At the DFT-PBEsol level, LaZrCo2Si2 (space group P-3m1, #164) (-3% (0001) biaxial strain) shows a mean atomic volume of 16.7 Å^3/atom. At the r2SCAN+D3(BJ)-ATM level, SiBiTe3 (space group R-3, #148) shows a lowest optical-branch frequency at the BZ center (negative for an imaginary mode) of 30.82 cm⁻¹. At the PBEsol+DMFT level, LaTi2Ga4 (space group I4/mmm, #139) shows a largest paramagnetic-state d-shell local moment at long times of 0.340 μB, a max. instantaneous d moment of 1.669 μB and a quasiparticle mass enhancement 1/Z of 1.227. According to DFT-HSE06, Zn2PdNi (space group P4/mmm) has a lowest optical-branch frequency at the BZ center (negative for an imaginary mode) of 117.8 cm⁻¹. According to DFT-r2SCAN, trigonal K2SiH6 has a static relative permittivity of 6.6. According to DFT-PBEsol, HfGeO4 (space group Pmn21) has a mean atomic volume of 10.5 Å^3/atom. In experiments on HfGeO4 (I41/a), the volume is 10.34 Å³/atom (diffraction). According to DFT-HSE06, NaBeAs (space group P-6m2, #187) has an a of 3.795 Å, a lattice parameter c of 4.583 Å, a ρ of 3.107 g/cc and an average nearest-neighbor distance of 2.517 Å. Measurements on NaBeAs (Ni2In type, P63/mmc) find a density of 3.16 g/cm³ (directly measured density). According to DFT-PBEsol, Pt3Zn2Al (space group Cmmm, #65) has a mean atomic volume of 14.1 Å^3/atom. According to DFT-PBEsol, LaIrGe (space group P-6m2, #187) has a mean atomic volume of 21.6 Å^3/atom. According to DFT-HSE06, Hf2B (space group R3m, #160) has a computed energy gap of 0.00 eV. According to DFT-HSE06, WNb (space group Fd-3m, #227) has a N(E) within ~0.2 eV of E_F of 0.650 states/eV per atom and an avg. Fermi velocity v_F of 7.308 10⁵ m/s. At the MEAM (force field) level, Mn2FeNi (space group Pmm2, #25) (at a pressure of 2 GPa) (remark: without LO-TO splitting) shows a highest-frequency Γ mode without LO–TO splitting of 257 cm⁻¹. According to SevenNet-l3i5 (machine-learned potential), Mg2GeO4 (space group P-3m1, #164) has an elastic stiffness coefficient c44 of 58.93 GPa, a ν (Hill average) of 0.269, a v_L (polycrystal) of 6.963 km s⁻¹, a polycrystalline transverse sound velocity of 3.915 km s⁻¹ and a θ_D from elastic constants of 576.6 K. Measurements on Mg2GeO4 (olivine structure, Pnma) find a longitudinal speed of sound of 7.31 km/s (polycrystal, bulk density 4.038 g/cm3) and a transverse speed of sound of 4.22 km/s (polycrystal, bulk density 3.97 g/cm3). At the DFT-PBEsol level, LiSr2CuSb2 (space group P-6m2) (on the lattice of LiSr2CuAs2) (remark: doubtful: the gap is so narrow that the bands may be crossed or inverted) shows a computed smallest valence-to-conduction band gap at the same k-point of 0.420 eV. According to MACE-MPA-0 (machine-learned potential), RuS2 (space group P42/mnm, #136) has a mean atomic volume of 17.5 Å^3/atom. In experiments on RuS2 (Pa-3), the volume is 14.72 Å³/atom (diffraction). At the DFT-HSE06 level, CoCrO3 (space group R-3) shows a largest local magnetic moment (spin contribution) of 2.566 μB. At the r2SCAN+D3(BJ) level, PtNiSe4 (space group C2/m, #12) shows an enthalpy of formation of -0.38 eV/atom. At the DFT-r2SCAN level, TaSiC2 (space group Pmn21) shows a computed energy gap of 0.00 eV. At the DFT-PBEsol level, Rh3NiGa2 (space group Cmmm, #65) shows a lowest optical-branch frequency at the BZ center (negative for an imaginary mode) of 71.40 cm⁻¹. At the PET-OMat-S (machine-learned potential) level, Hf6NiSb2 (space group P-62m, #189) (remark: without LO-TO splitting) shows a highest-frequency Γ mode without LO–TO splitting of 207 cm⁻¹. According to DFT (LDA), LiRbTe (space group F-43m, #216) has an effective mass of electrons of 0.27 m0. At the DFT-r2SCAN level, In4GaAs5 (space group I-4) (remark: doubtful: the gap is so narrow that the bands may be inverted) shows an effective mass of electrons of 0.01 m0. According to r2SCAN+D4, BaCaCO3F2 (space group P63/mmc, #194) has a static relative permittivity of 15.1. At the DFT-PBEsol level, double perovskite Cs2NaInCl6 shows a lowest optical-branch frequency at the BZ center (negative for an imaginary mode) of 24.03 cm⁻¹. According to PBE0-1/3, Mg2ZnN2 (space group I4/mmm) (-1% uniaxial strain along [100]) has a computed energy gap of 2.51 eV. According to DFT-PBEsol, Cd3HgSe3Te (space group P3m1, #156) has a lowest optical-branch frequency at the BZ center (negative for an imaginary mode) of 20.04 cm⁻¹, an average lattice thermal conductivity at room temperature of 1.463 W m⁻¹ K⁻¹, a lattice thermal conductivity perpendicular to the c axis at room temperature of 1.625 W m⁻¹ K⁻¹ and an average κ_L at room temperature (isotopically pure) of 1.475 W m⁻¹ K⁻¹. According to HSE06+D3(BJ), Sn2TeS6 (space group P-31m) has a mean atomic volume of 22.3 Å^3/atom. At the PET-OMAD-S (machine-learned potential) level, Cd2In3GaO8 (space group R-3m, #166) shows an elastic stiffness coefficient c44 of 38.66 GPa, a ν (Hill average) of 0.374, a v_L (polycrystal) of 5.325 km s⁻¹, a polycrystalline transverse sound velocity of 2.388 km s⁻¹ and a θ_D from elastic constants of 338.7 K. At the DFT-r2SCAN level, Ga6NPSb4 (space group Pmm2, #25) shows a N(E) within ~0.4 eV of E_F of 0.086 states/eV per atom and a highest zone-center phonon frequency of the computed cell of 574.2 cm⁻¹. According to DFT-HSE06, MoRuIrO6 (space group P3m1, #156) (-1% (0001) biaxial strain) has a computed energy gap of 0.00 eV. At the PET-OMat-S (machine-learned potential) level, TiNi2 (space group Fd-3m, #227) (remark: without LO-TO splitting) shows a highest-frequency Γ mode without LO–TO splitting of 409 cm⁻¹. According to DFT (LDA), Hf2S (space group P63/mmc, #194) (uniaxially strained by +2.4% along [11-20]) has a N(E) within ~0.2 eV of E_F of 0.421 states/eV per atom, an energy difference ΔE with respect to the unstrained lattice of 4.531 meV/atom and a uniaxial stress σ (positive in tension) of 3.511 GPa.